DFT (r2SCAN) predicts that Al2 S8 Zn5 (C2, #5) has a STH binding energy of 0.34 eV and a separation between the STH level and the top of the valence band of 1.06 eV.

DFT (r2SCAN) gives Ge1 N3 Sc4 (P6₃/mmc, #194) a mass per unit volume of 4.59 g/cm3, a decomposition energy (negative if stable) of 31 meV per atom, an atomisation energy per atom of 6.12 eV atom⁻¹ and a DOS at the Fermi level of 0.14 per eV per atom.

DFT (r2SCAN) predicts that C5 Sc1 Ta4 (R3̄m, #166) has a V/N of 11.3 Å³/atom.

DFT (r2SCAN) predicts that Ga1 Nb1 Ti2 (Cmcm, #63) has a mass per unit volume of 6.55 g/cm3, a decomposition energy (negative if stable) of -7 meV per atom, an atomisation energy per atom of 5.02 eV atom⁻¹ and a DOS at the Fermi level of 0.78 per eV per atom.

RPBE gives the (202̄5) surface of Ni3 Y2 Zn1 (R3̄m, #166) (slab: large) an energy of adsorption of COOH (GGA-RPBE) of -2.21 eV, an energy of adsorption of HCOO (GGA-RPBE) of -3.31 eV and a RPBE adsorption energy difference (COOH minus HCOO) of 1.107 eV.

DFT (r2SCAN) gives the (103) surface of Y7V8AsO32 (I-4) a specific surface energy of 0.90 J/m^2.

DFT (r2SCAN) predicts that the (10-13) surface of C40 NbSi2 (P6422) has a specific surface energy of 2.28 J/m^2.

r2SCAN+rVV10 predicts that the (114) surface of SrZnBi2 (I4/mmm) has an electron work function of 3.63 eV.

DFT (r2SCAN) predicts that Mn3FeGe2 (Amm2) (elements: metals) has an energy cost of the most favourable interchange of two atoms of different species of -0.03 eV.

RPA, on RPBE's structures predicts that the (111) surface of In1 Pd3 (Pm3̄m, #221) (sites: 1) has a ΔE_ads of CO at the RPA level of -1.42 eV.

DFT (r2SCAN) predicts that the (02-21) surface of NiAuIn2 (P-3m1) (no spin) has a specific surface energy of 1.00 J/m^2.

r2SCANh gives Ir7 N16 V1 (P1, #1) a V/N of 9.0 Å³/atom.

DFT (r2SCAN) predicts that the (001) surface of Ag1 In1 O8 Se2 (C2/m, #12) (remark: may be polar) has a specific surface energy of 0.86 J/m^2.

r2SCAN+rVV10 predicts that C1 Nb2 (P3̄m1, #164) has a magnetic moment per atom of 0.00 μ_B/atom.

DFT (r2SCAN) gives the (112) surface of Cu7S4 (Pnma) an electron work function of 5.29 eV.

r2SCAN+rVV10 predicts that Bi2 Se4 Sn1 (R3̄m, #166) has a mass per unit volume of 7.11 g/cm3, a decomposition energy (negative if stable) of 10 meV per atom and an atomisation energy per atom of 3.21 eV atom⁻¹.

r2SCAN+rVV10 gives Bi1 Sc2 Se1 (P6₃/mmc, #194) an elastic shear modulus of 48 GPa and an E-modulus of 118 GPa.

DFT (r2SCAN) predicts that stillwellite-type LaGeBO₅ (P3₁21, #152) has a magnetic moment per atom of 0.00 μ_B/atom.

r2SCAN, harmonic predicts that V3SiN (Cmcm) has a minimum optical phonon frequency at q = 0 (r2SCAN, imaginary given as negative) of 151 cm-1, a highest optical phonon frequency at the Gamma point calculated with r2SCAN without LO/TO splitting of 639 cm-1, a r2SCAN minimum phonon frequency ω_min over cell-doubling modes (< 0 if imaginary) of 27 cm-1 and an upper limit of the r2SCAN phonon spectrum of 649 cm-1.

r2SCAN+rVV10 gives Ag1 Cu3 Ga4 Te8 (P1, #1) a magnetic moment per atom of 0.00 μ_B/atom.

HSE06+TS (on r2SCAN+rVV10's structures) predicts that Cl2 O2 Pb2 Zn1 (C2/m, #12) (scheme: MBD-FI, parts: layers) has an exfoliation energy from HSE06 with the Tkatchenko–Scheffler correction of 24.8 meV Å⁻².

Experimentally, CaAuBi (F-43m) has a volume of 26.80 Å³/atom (diffraction). DFT (PBEsol) predicts that CaAuBi (F-43m) (compare: mixture) has a V_PBEsol of 26.73 Å³/atom and an E_f (PBEsol) of -0.744 eV atom⁻¹.

DFT (r2SCAN) predicts that C15 Laves phase CeIr₂ has an elongation of the equilibrium crystal shape of 1, an equilibrium crystal shape (ECS) flatness of 1, an average surface energy of the equilibrium crystal shape of 1.821 J/m^2, a 5 nm particle formation energy of -0.571 eV atom⁻¹ and an ECS sphericity of 0.98.

DFT (r2SCAN) predicts that orthorhombic LaInO₃ has an E_b (hydrogenic donor) of 14.97 meV, an a_B* of a hydrogen-like donor of 19.4 Å and a static permittivity ε_s in the screened Coulomb potential of a point charge of 24.5.

the study of adsorption in HSE06 (starting from r2SCAN+rVV10's structures) gives the (001) surface of AgCuSnTe3 (P21/m) a ΔE_H* (HSE06) of 0.013 eV, an E_ads of CO (HSE06) of -0.07 eV and a HSE06 adsorption energy difference E_ads(H) − E_ads(CO) of 0.09 eV.

DFT (PBEsol) gives Ag2 Sr1 (Imma, #74) a mass per unit volume of 6.85 g/cm3, a decomposition energy (negative if stable) of -36 meV per atom and a DOS at the Fermi level of 0.36 per eV per atom.

DFT (r2SCAN) predicts that the (210) surface of Ga2 La3 Ni2 (Pbcm, #57) (no spin) has a specific surface energy of 1.01 J/m^2.

the study of doping limits (r2SCAN, against HSE06's band edges) gives Mg1 N2 Ti1 (R3̄m, #166) a Fermi-level limit for hole doping, measured upward from the top of the valence band of 0.81 eV, an n-type Fermi-level pinning position below the conduction band edge of -0.28 eV and a doping limit (lesser of n-type and p-type) of -0.28 eV.

DFT (PBEsol) gives the (011̄3) surface of C1 Mo1 V1 (P3m1, #156) a specific surface energy of 3.09 J/m^2.

DFT (r2SCAN) predicts that Li2CaSn4 (I4/mmm) has a mass per unit volume of 5.12 g/cm3, a decomposition energy (negative if stable) of 52 meV per atom, an atomisation energy per atom of 2.96 eV atom⁻¹ and a DOS at the Fermi level of 0.33 per eV per atom.

DD-RSH-CAM, as a correction to r2SCAN+rVV10 gives the (110) surface of Al1 Bi3 O6 (Cmc2₁, #36) (remark: the crystal distorts in a learned potential) an ionisation energy (DD-RSH-CAM) of 6.47 eV and a DD-RSH-CAM electron affinity of 2.38 eV.

DFT (r2SCAN) predicts that Bi2 Ca1 O4 (C2/m, #12) has a bulk modulus B_0 of 50 GPa.